KRb4CuO2Se in P4/mmm
functional: evGW0@r²SCAN
calculated E_g: 2.53 eV

LuMgNO in No. 123, +1% biaxial strain in the (110) plane
functional: r²SCAN
strain energy: 2.850 meV per atom
average in-plane normal stress (+ tensile, − compressive): 3.747 GPa

Co4GaAlSn2 in No. 47
functional: LDA
remark: doubtful: it includes the strain energy of another functional's geometry
formation energy from the elements: -0.13 eV per atom

Rb2ZnCl2Br2 in No. 139
functional: HSE06
calculated lowest direct bandgap: 4.257 eV

ordered Si0.5Sn0.5 in No. 44, -1.5% uniaxial strain along [001]
functional: r²SCAN
remark: doubtful: the gap is so narrow that the bands may be crossed or inverted
calculated E_g: 0.08 eV

L12 TiIr3 in No. 221, +2% biaxial strain in the (111) plane
functional: optB88-vdW
calculated E_g: 0.00 eV

Al2SnGeSe3S in No. 8
functional: PET-MAD-S 1.6 (machine-learned potential)
remark: doubtful: the cell and its end members may not have kept one structure
ΔE_mix vs. Fmm2 Al2Sn2Se3S and Fmm2 Al2Ge2Se3S: -5.218 meV per atom

Bi2RuAlO6 in No. 148
functional: MACE-MPA-0 (machine-learned potential)
G_H: 46.91 GPa
Young's modulus (Voigt–Reuss–Hill average): 123.7 GPa
single-crystal elastic constant C11: 202.8 GPa
single-crystal elastic constant C12: 125.5 GPa
single-crystal elastic constant C13: 58.76 GPa
single-crystal elastic constant C33: 157.9 GPa

Ta4C2PS in No. 187
functional: HSE06
N(E) within ~0.2 eV of E_F: 0.278 states/eV per atom

SrCu in No. 166
functional: GGA-PBEsol
remark: doubtful
mean Fermi speed: 4.319 10⁵ m/s

Sr2Pd2Ag in Immm, +0.75% shear strain between [010] and [100]
functional: GGA-PBEsol
remark: without LO-TO splitting
highest-frequency Γ mode without LO–TO splitting: 170 cm⁻¹

MgCdHgZnS4 in No. 6
functional: PET-MAD-S 1.6 (machine-learned potential)
remark: without LO-TO splitting
highest-frequency Γ mode without LO–TO splitting: 354 cm⁻¹

ordered In0.75Ga0.25As in No. 115, +1.5% biaxial strain in the (110) plane
functional: r²SCAN
strain perpendicular to the (110) plane: -1.531 %

TiTaAlC in No. 187
functional: r²SCAN
intrinsic resistivity at 300 K: 20.8 uOhm cm

Sc2Rh6B in No. 225
functional: PET-MAD-S 1.6 (machine-learned potential)
bulk elastic modulus: 203 GPa

BaMg2P2O8 in No. 148
functional: evGW@r²SCAN
calculated E_g: 9.20 eV

HfWC in P31m
functional: r²SCAN+SOC
N(E) within ~0.2 eV of E_F: 0.386 states/eV per atom

CrSn4 in No. 229
functional: LDA
magnetic moment: 0.50 μ_B/atom

CsLi2Bi in No. 59
functional: GGA-PBEsol
G_H: 9.35 GPa
Young's modulus (Voigt–Reuss–Hill average): 23.26 GPa
highest phonon frequency at q = 0 for the cell used in the calculation: 373.2 cm⁻¹
polycrystalline Poisson's ratio ν (Hill average): 0.243
longitudinal acoustic velocity (polycrystalline average): 2.462 km s⁻¹
polycrystalline transverse sound velocity: 1.434 km s⁻¹

Zr2RuGe in P21/m, on the lattice of Zr2CoGe
functional: r²SCAN+rVV10
N(E) within ~0.2 eV of E_F: 0.628 states/eV per atom

ZrV2N in No. 129
functional: PET-OMAD-S (machine-learned potential)
softest optical mode frequency at q = 0 (negative if unstable): 102.8 cm⁻¹

Hf2PtSe3STe2 in No. 8, +3% biaxial strain in the (001) plane
functional: HSE06+D3(BJ)
calculated E_g: 0.78 eV

RbKLiBi in No. 11
functional: SCAN
formation energy from the elements: -0.49 eV per atom

Cs2MnCl5Br in I4mm
functional: r²SCAN
magnetic moment: 0.33 μ_B/atom

RuPSe in No. 14, at 3 GPa
functional: GGA-PBEsol
average volume per atom: 15.8 Å³/atom

NaKSe in No. 166
functional: LDA
CBM effective mass: 0.24 m_e

ordered CdS0.75Se0.25 in No. 25
functional: PET-MAD-S 1.6 (machine-learned potential)
average volume per atom: 26.2 Å³/atom

Mo2Ru2CoIrSi6 in No. 42, +3.6% shear strain between [010] and [001]
functional: BEEF-vdW
N(E) within ~0.4 eV of E_F: 0.451 states/eV per atom
strain energy: 1.518 meV per atom
tangential stress: 1.062 GPa

Ta2O5 in Cmmm
functional: SevenNet-0 (machine-learned potential)
average volume per atom: 14.1 Å³/atom
experiment: Ta2O5 (Pmmm): volume 12.73 Å³/atom (diffraction)

HfRuIrSi2 in No. 119
functional: GGA-PBEsol
average volume per atom: 15.2 Å³/atom

Si4S7O in No. 1
functional: r²SCAN
remark: without LO-TO splitting
highest-frequency Γ mode without LO–TO splitting: 997 cm⁻¹

HfS3 in P21/m, +1% uniaxial strain along [100]
functional: rVV10
strain energy: 0.652 meV per atom
σ (uniaxial, tension positive): 0.976 GPa